Simulation summary

compound  symmetry  theory  atomic volume [Å³ per atom]  observed
ScCrFeB₆  Pmma, orthorhombic  PBE  8.3  -
lithium periodate  I4₁/a, tetragonal  r²SCAN  12.4  LiIO4 (P21/c): volume = 14.40 Å³/atom (diffraction)
HgS₂O₇  P2₁, monoclinic  r²SCAN  15.4  -
K₂Ni₃O₄  R3̄m, rhombohedral  r²SCAN+rVV10  14.3  -